Calculated properties

At the SevenNet-0 (machine-learned potential) level, Ca2 Hf1 O6 Zr1 [P4/mmm, #123] (remark: without LO-TO splitting) shows a highest Γ-point phonon frequency of 816 1/cm.
According to BLYP, Ge4 Ni2 Pd1 Ru1 [Pm, #6] (biaxially strained by +0.5% in the (001) plane) has a mean atomic volume of 16.1 Å3/atom.
According to RPBE, Cu1 S2 Sc1 [P3m1, #156] (ε_[0001] = -0.8%, uniaxial) has a mean atomic volume of 19.0 Å3/atom. When unstrained Cu1 S2 Sc1 (P3m1) is measured, the volume is 18.40 Å³/atom (diffraction).
At the PBEsol level, NbW2SnSi5 [Cm] shows a mean density of states in a window of roughly ±0.2 eV centred on EF of 0.286 states/eV per atom.
According to SevenNet-l3i5 (machine-learned potential), C54 titanium disilicide [Fddd, #70] (biaxially strained by +3% in the (010) plane) has a mean atomic volume of 14.6 Å3/atom. In experiments on unstrained TiSi2 (Fddd), the volume is 14.14 Å³/atom (diffraction).
According to LDA (VWN), mercuric telluride [P3_221, #154] has a theoretical VBM–CBM gap of 0.36 eV. As measured, HgTe (F-43m) has a band gap of 0 eV (a semimetal, at an unstated temperature).
At the PW91 level, Au1 Cu1 Sn2 [R-3, #148] (biaxially strained by +2% in the (0001) plane) shows a mean density of states in a window of roughly ±0.4 eV centred on EF of 0.369 states/eV per atom, a strain energy Es of 5.957 meV/atom and a half-trace of the in-plane stress tensor (compression negative) of 2.173 GPa.
At the PBEsol level, cubic Cs3AlF6 [Fm-3m] (+2% uniaxial strain along [111]) shows a lattice parameter a of 9.226 Å, a density of 4.566 g/cm^3, a ⟨dNN⟩ of 2.207 Å, a shortest center-to-vertex distance in the Cs coordination polyhedron of 2.787 Å, a longest Cs–X distance (X = first-shell neighbor) of 3.420 Å and an average transverse strain of -0.894 %. When unstrained Cs3AlF6 (Fm-3m) is measured, a = 9.323 Å (diffraction).
At the PET-MAD-S 1.6 (machine-learned potential) level, α-quartz SiO2 [P3121] (at 10 GPa) (remark: without LO-TO splitting) shows a highest Γ-point phonon frequency of 1132 1/cm. Measurements on SiO2 (P3221) at ambient pressure find a highest zone-centre phonon of 1157 cm⁻¹ (1.5 K, infrared reflectivity fit).
At the PBEsol level, Ca1 Li1 Ni1 P2 [I-4m2, #119] shows a mean atomic volume of 14.5 Å3/atom.
At the r²SCAN+D3(BJ) level, orthorhombic antimony(III) selenide [Pnma, #62] (biaxially strained by -0.75% in the (100) plane) shows a lattice parameter a of 12.10 Å, a b-axis lattice constant of 3.955 Å, a lattice parameter c of 11.45 Å, a density of 5.827 g/cm^3, a ⟨dNN⟩ of 2.649 Å and a shortest center-to-vertex distance in the Sb coordination polyhedron of 2.603 Å. In experiments on Sb2Se3 (Pnma), a = 11.68, b = 3.98, c = 11.58 Å (diffraction, on the paper's own axes). In experiments on unstrained Sb2Se3 (orthorhombic, Pnma), the density is 5.81 g/cm³.
At the rev-vdW-DF2 level, Sn1 Ti1 [P6_3/mmc, #194] (remark: without LO-TO splitting) shows a highest Γ-point phonon frequency of 257 1/cm.
According to PBEsol, DyCeFe2Si2 [P4mm] (-0.5% biaxial strain in the (001) plane) has a mean atomic volume of 17.0 Å3/atom.
At the HSE06 level, a sheet of GeBiSbSe4 shows a theoretical VBM–CBM gap of 1.22 eV.
According to LDA, FeB-type hafnium monosilicide (shear strain of +3% between the [010] and [100] directions) has a mean density of states in a window of roughly ±0.2 eV centred on EF of 0.223 states/eV per atom, a strain energy Es of 7.587 meV/atom and a shear stress τ of 4.950 GPa.
According to HSE06@PBE, zirconium oxide [Pa-3, #205] (at 8 GPa) has a theoretical Eg (direct) of 6.096 eV. In the lab, ZrO2 (monoclinic, P21/c) at ambient pressure shows a smallest direct gap of 5.3 eV (electron energy loss spectroscopy).